Benchmark for C16H10O4S10 (P-1)

Volume
- calculated, rVV10: 13.22 Å³/atom
- calculated, r²SCAN+D3(BJ)-ATM: 13.43 Å³/atom
- calculated, r²SCAN+D3(BJ): 13.27 Å³/atom
- calculated, rev-vdW-DF2: 13.31 Å³/atom
- calculated, PET-MAD-S 1.6+D3(BJ) (machine-learned potential): 13.08 Å³/atom
- calculated, HSE06+D3(BJ): 13.21 Å³/atom
- experiment: 13.41 Å³/atom (110 K, diffraction)